Computed values

Crystal, Space group, Case, experimental value, Method, Result
AgBe2C, P-3m1, -, -, r2SCAN, ΔHf 0.1 eV/atom
SnHgK2Se4, "I-42m, No. 121", -, volume = 28.27 Å³/atom (diffraction), PBE, volume 30 Å³ per atom
ZrCsF5, "P4/mmm, No. 123", -, -, r2SCAN, volume 22 Å³ per atom
IrVO4, P2/c, -, -, r2SCAN, site magnetic moment (max.) 0.50 μ_B; magnetization 0.01 T
VMnTe2, "R-3m, No. 166", -, -, r2SCAN+rVV10, ΔHf -0.5 eV/atom
BiCs2Cl6, "P-3m1, No. 164", -, -, r2SCAN, ΔHf -1.6 eV/atom
Ag2KPS4, "I-42m, No. 121", -, -, r2SCAN+rVV10, mass density 3.89 g cm⁻³; E_hull (compound itself excluded from the hull) -27 meV/atom; cohesive energy 3.48 eV/atom
Li2MnSiO4, P1, transition: Curie, -, "r2SCAN linear response, mean field", MFA Curie temperature from linear-response Jij 199 K
Al3InTe6, "P1, No. 1", -, -, HSE06, volume 34 Å³ per atom
PdMg4, "P4/nbm, No. 125", -, -, PBE, volume 22 Å³ per atom
TiThRa2O6, "Fm-3m, No. 225", -, -, r2SCANh, net spin moment 0.0 μB/atom
AuBiCs2F6, "Fm-3m, No. 225", -, -, DD-r2SCANH with spin-orbit coupling, minimum direct energy gap less the fundamental gap with the dielectric-dependent hybrid DD-r²SCANH 0.80 eV
Cs5Nb2S4Cl9, Immm, -, -, PBE, volume 33 Å³ per atom
Cu3LiBr3Cl, "R3m, No. 160", -, -, r2SCAN+rVV10, modulus of elasticity in shear 9 GPa; tensile modulus 26 GPa
TaFe4Ge2, R3m, -, -, PBE, net spin moment 0.4 μB/atom
Al2PbTe4, "Cccm, No. 66", -, -, r2SCAN+rVV10, net spin moment 0.0 μB/atom